Calculated properties

[PBE0] Na₂B₈O₁₃ [P2₁/c]: E_form = -2.50 eV per atom; vs observed: formation enthalpy -1413.2 kcal/mol, or -2.6645 eV/atom (298 K)
[optB86b-vdW] PbVO₂(SeO₃)F [Pbca]: lattice parameter a = 8.151 Å, lattice parameter b = 12.955 Å, c-axis length = 9.830 Å; vs observed: a = 8.147, b = 13.026, c = 9.812 Å (293 K, diffraction, on the paper's own axes)
[r2SCAN+D3] CsMnBr₃ [P6₃/mmc] (remark: in its own antiferromagnetic order): net magnetization = 0.00 μB/atom
[AFQMC] rock-salt CsF, structure from r2SCAN relaxation (remark: in a supercell of 8 atoms, carried to the infinite crystal by the RPA): volume per atom = 26.3 Å^3/atom; vs observed: volume 27.11 Å³/atom (diffraction)